Computed values

Task: estimate the DFT (PBEsol) result for PtBaO₂ in R3̄m, rhombohedral.
Answer: volume 23 Å³/atom

Q: What does DFT (r2SCAN) give for marcasite-type OsP₂?
A: The volume is 15 Å³/atom.
In experiments on OsP2 (Pnnm), the volume is 14.64 Å³/atom (diffraction).

Q: What does revPBE give for AuRbO₂ in Cmcm, orthorhombic?
A: The volume is 25 Å³/atom.
In the lab, AuRbO2 (Cmcm) shows a volume of 20.89 Å³/atom (diffraction).

Task: estimate the DFT (PBEsol) result for WS₂ in P2₁/c, monoclinic (uniaxial strain ε = -1% along [001]).
Answer: volume 17 Å³/atom
Measurements on unstrained WS2 (R3m) find a volume of 17.74 Å³/atom (diffraction).